Simulation summary

[HISS] Mo5 Nb1 (Cmmm, #65): calculated bandgap = 0.00 eV
[r2SCAN meta-GGA] Ag1 Cu1 Ga1 Sc1 (F-43m, #216): calculated bandgap = 0.00 eV
[GW (G0W0@HSE06)] Ag3 Ga1 In2 S6 (C2/m, #12): calculated bandgap = 2.29 eV
[HSE06 hybrid DFT] In1 Nb1 O4 (C2/m, #12), using the GaNbO4 cell parameters: calculated bandgap = 5.21 eV
[HSE06 hybrid DFT] Ag2 Cd1 Ge1 Te4 (I-42m, #121), using the Ag2CdSiTe4 cell parameters: calculated bandgap = 0.57 eV
[HSE12s] Ge1 Mg2 Se6 Si1 (R3, #146): calculated bandgap = 1.08 eV
[HSE06 hybrid DFT] NaInF2Cl2 (P4/mmm): calculated bandgap = 4.51 eV
[HSE06 hybrid DFT] As1 In3 P2 (C222, #21): calculated bandgap = 1.01 eV
[HSE06 hybrid DFT] Al2 As1 Ga3 Sb4 (R3m, #160), uniaxial strain ∥ [0001]: -2.4%: calculated bandgap = 0.20 eV
[TM] Al3 B1 P3 Sb1 (P3m1, #156): calculated bandgap = 0.00 eV
[HSE03] Si7 Sn1 (I-42m, #121), -2% (001) biaxial strain: calculated bandgap = 0.64 eV
[HSE06 hybrid DFT] Cd1 Mg1 O2 (I-42d, #122): calculated bandgap = 2.66 eV
[evGW0@r2SCAN] GaAl2As3 (C2221), on the lattice of GaAl2P3: calculated bandgap = 1.72 eV
[HSE06 hybrid DFT] Mg2 N2 Zn1 (I4/mmm, #139), 16 GPa: calculated bandgap = 1.00 eV
[GFN1-xTB (tight binding)] N2 Si1 (Pa-3, #205), +2.4% (001) biaxial strain: calculated bandgap = 6.80 eV
[r2SCAN+SOC] Cu1 Ti1 Zr1 (I4mm, #107): calculated bandgap = 0.00 eV
[HSE06 hybrid DFT] Cd3 Hg2 Se5 (R3m, #160), using the Cd3Hg2S5 cell parameters: calculated bandgap = 0.80 eV
[HSE06 hybrid DFT] Au1 Hf4 N2 Zn1 (P-6m2, #187): calculated bandgap = 0.00 eV
[r2SCAN meta-GGA] Ga1 Rh1 Ti1 W1 (Imm2, #44): calculated bandgap = 0.00 eV
[r2SCAN+rVV10] Ga1 Mn2 Y2 (Cmmm, #65): calculated bandgap = 0.00 eV
[DFT (PBEsol)] Nb4V3WAl4 (P2/m): calculated bandgap = 0.00 eV
[PBEsol+D3(BJ)] Ga1 In2 N3 (P-3m1, #164), 10 GPa: calculated bandgap = 0.65 eV
[HSE12] Cu2 Pd1 Y3 (P4/mmm, #123): calculated bandgap = 0.00 eV
[HSE06 hybrid DFT] wolframite-type ScNbO4 (P2/c): calculated bandgap = 5.14 eV [expt.: band gap = 4.8 eV (monoclinic wolframite-type, powder, UV-vis diffuse reflectance)]
[HSE06 hybrid DFT] In6 O12 W1 (R-3, #148): calculated bandgap = 3.70 eV
[HSE06 hybrid DFT] Al1 Lu1 O6 Sc2 (R3, #146): calculated bandgap = 6.32 eV
[rVV10] hexagonal MoTe2: calculated bandgap = 0.68 eV [expt.: band gap = 1.04 eV (unstrained, layered flake in photodetector)]
[MS1] F6 K1 Na1 Ti1 (P312, #149): calculated bandgap = 5.72 eV
[DD-PBE0] Ba1 Cd1 O1 Se1 (P63mc, #186), +1.5% (0001) biaxial strain: calculated bandgap = 2.85 eV
[r2SCAN meta-GGA] β-ZrSi (Cmcm, #63), uniaxial strain ∥ [010]: -1.2%: calculated bandgap = 0.00 eV [expt.: unstrained ZrSi (phase not stated): band gap = 0 eV (metallic, no gap)]
[evGW0@r2SCAN] SnCdSeTe (P63mc): calculated bandgap = 0.97 eV
[HSE06 hybrid DFT] Al1 As1 In1 Sb1 (Pmm2, #25): calculated bandgap = 0.81 eV